[DFT (r2SCAN)] orthorhombic PtAu₂Zn₂ (Cmmm): states at the Fermi level = 0.21 per eV per atom
[DFT (r2SCAN)] cubic NbCoIrAl (F4̄3m): electrons per atom (filled shells, Al 3p) = 2.5, band centre from the Fermi level (filled shells, Al 3p) = -3.86 eV
[DFT (r2SCAN)] TiMnPd6 (P4/mmm): elastic constant (C11) = 221 GPa, elastic constant (C12) = 155 GPa, elastic constant (C13) = 150 GPa, elastic constant (C33) = 222 GPa, elastic constant (C44) = 99.0 GPa, elastic constant (C66) = 105 GPa
[r2SCAN+U+rVV10] KAgCo2Cl6 (C2/c): distance to the next valence band of its spin = 0.03 eV
[r2SCAN+rVV10] monoclinic MnHfSe₄ (P2/m): net moment = 0.00 μB per atom
[r2SCAN+rVV10] monoclinic TlInBr₃ (P2₁/c): energy above hull = 46 meV/atom, cohesive energy = 2.80 eV/atom, density = 5.32 g/cm³, formation energy with spin-orbit coupling = -0.873 eV/atom
[DFT (r2SCAN)] tetragonal MgPd₂Sb (P4/mmm), 121Sb Mössbauer spectrum: isomer shift against InSb (Sb) = 0.68 mm/s, quadrupole coupling (Sb) = -3.75 mm/s, field gradient Vzz (Sb) = 8.55 ×10²¹ V/m², field gradient's asymmetry (Sb) = 0.00
[DFT (r2SCAN)] monoclinic CrRh₃Ir₂ (P2₁/m): resistivity times mean free path along worst axis = 10.5 ×10⁻¹⁶ Ω m², spin polarisation of current = 38 %
[DFT (r2SCAN)] tetragonal CrRu₅Al₄ (P4/mmm): bulk modulus = 225 GPa
[DFT (r2SCAN)] orthorhombic Ba₂AgZn₃ (Fmmm): states at the Fermi level per eV per atom of its element (Ba 5d) = 0.92, states at the Fermi level per eV per atom of its element (Ag 4d) = 0.030, states at the Fermi level per eV per atom of its element (Zn 3d) = 0.004
[hybrid DFT (HSE06)] orthorhombic Ca₅Al₂P₆ (Pbam): calculated band gap = 1.19 eV
[r2SCAN+rVV10] triclinic Ag₈GeTe₆ (P1): energy of formation = -0.06 eV per atom [lab value: Ag8GeTe6 (F-43m): formation enthalpy = -217.5 kJ/mol (EMF with solid Ag+ electrolyte)]
[DFT (r2SCAN)] BiRu2O7 (I212121): density = 6.58 g/cm³
[DFT (r2SCAN)] orthorhombic ordered RuBr₀.₅Cl₂.₅ (Pmmn): mean spins with what they induce (Ru) = 0.31 μB
[r2SCAN+rVV10] Sr4ZnGa (P4/mmm): colour CIELAB (L*) = 84, colour CIELAB (a*) = -4, colour CIELAB (b*) = 15, colour CIELAB (C*) = 16
[DFT (r2SCAN)] Ta3Al (Pm-3n): colour CIELAB (L*) = 82, colour CIELAB (a*) = -2, colour CIELAB (b*) = 3, colour CIELAB (C*) = 4
[DFT (r2SCAN)] orthorhombic TiNiP₂ (Pnma): absorption of a small sphere in water (400 to 700 nm) = 13 μm²/μm³, absorption of a small sphere in water (700 to 1350 nm) = 5.1 μm²/μm³
[r2SCAN+rVV10 shifted to the HSE06 gap] monoclinic ScPuBr₅ (P2₁/m): refractive index at long wavelengths = 3.53, electronic permittivity = 12.5, refractive index at 589 nm = 1.85, birefringence at long wavelengths = 2.308, birefringence at 589 nm = 0.616, onset of direct absorption at 1 per μm = 0.41 eV
[DFT (r2SCAN)] tetragonal Cu₂MnZrS₄ (I4̄2m): gap slope with pressure = 2.5 meV/GPa, calculated gap slope with log volume = -0.18 eV, calculated least direct gap slope with log volume = -0.18 eV, log moment slope with log volume = 0.12, hydrostatic bulk modulus = 73.8 GPa
[r2SCAN+rVV10] monoclinic K₂PoCl₈ (C2/m): distance to the next valence band = 0.00 eV
[DFT (r2SCAN)] YPd4Au (F-43m): reflectance (450 nm) = 62 %, reflectance (550 nm) = 57 %, reflectance (633 nm) = 59 %, reflectance (650 nm) = 59 %
[DFT (r2SCAN)] orthorhombic Ba₅TaN₄F₂ (Amm2): bulk modulus = 60 GPa
[DFT (r2SCAN)] tetragonal ordered Hf₀.₂₅Ti₀.₇₅Pd₃ (P4/mmm): electrons per atom (filled shells, Hf 5d) = 2.7, band centre from the Fermi level (filled shells, Hf 5d) = -3.99 eV, electrons per atom (filled shells, Ti 3d) = 2.7, band centre from the Fermi level (filled shells, Ti 3d) = -3.12 eV, electrons per atom (filled shells, Pd 4d) = 9.3, band centre from the Fermi level (filled shells, Pd 4d) = -3.89 eV
[r2SCAN+U+rVV10] monoclinic Cu₂NpBr₆ (P2₁/c): sizes of spin moments (with spin-orbit coupling, Np) = 2.85 μB
[DFT (r2SCAN)] orthorhombic Ba₄MgGe₂N₆ (Fddd): bulk over shear modulus = 2.68, longitudinal sound speed = 4.49 km/s, transverse sound speed = 2.24 km/s, mean sound speed = 2.52 km/s, Debye temperature = 283 K, minimum lattice thermal conductivity = 0.71 W/(m K)
[DFT (r2SCAN)] Ba2PtZn6Al (R-3m): interband ε2 (0.5 eV) = 86, interband ε2 (0.75 eV) = 52, interband ε2 (1 eV) = 29, interband ε2 (1.25 eV) = 27, interband ε2 (1.5 eV) = 29, interband ε2 (2 eV) = 20
[DFT (r2SCAN)] monoclinic Ni₃Cu₂Zn₂ (C2/m): reflectance (450 nm) = 56 %, reflectance (550 nm) = 61 %, reflectance (633 nm) = 64 %, reflectance (650 nm) = 64 %
[DFT (r2SCAN)] monoclinic RbCoC₄O₄ (C2/c): hole mass (along b) = 18 m_e
[DFT (r2SCAN)] cubic CrFe₁₂Ge₃ (Pm3̄m): colour CIELAB (L*) = 84, colour CIELAB (a*) = -1, colour CIELAB (b*) = 10, colour CIELAB (C*) = 10
[DFT (r2SCAN)] tetragonal Hf₂IrCu (P4/mmm): mean Bader charge (Hf) = 1.57 e, mean Bader charge (Ir) = -2.17 e, mean Bader charge (Cu) = -0.97 e
[DFT (r2SCAN)] orthorhombic BaMg₁₀Ag₂ (Fmmm): plasma frequency = 4.45 eV, rms Fermi velocity = 5.80 ×10⁵ m/s, resistivity times mean free path = 16.0 ×10⁻¹⁶ Ω m², lowest plasma frequency = 4.02 eV, highest plasma frequency = 4.85 eV, resistivity times mean free path along best axis = 14.6 ×10⁻¹⁶ Ω m²
[DFT (r2SCAN)] LiTh2Ir4Si3 (P-4m2): electrons per atom (filled shells, Th 6d) = 2.7, band centre from the Fermi level (filled shells, Th 6d) = -3.19 eV, electrons per atom (filled shells, Th 5f) = 0.6, band centre from the Fermi level (filled shells, Th 5f) = -2.24 eV, electrons per atom (filled shells, Ir 5d) = 8.1, band centre from the Fermi level (filled shells, Ir 5d) = -3.32 eV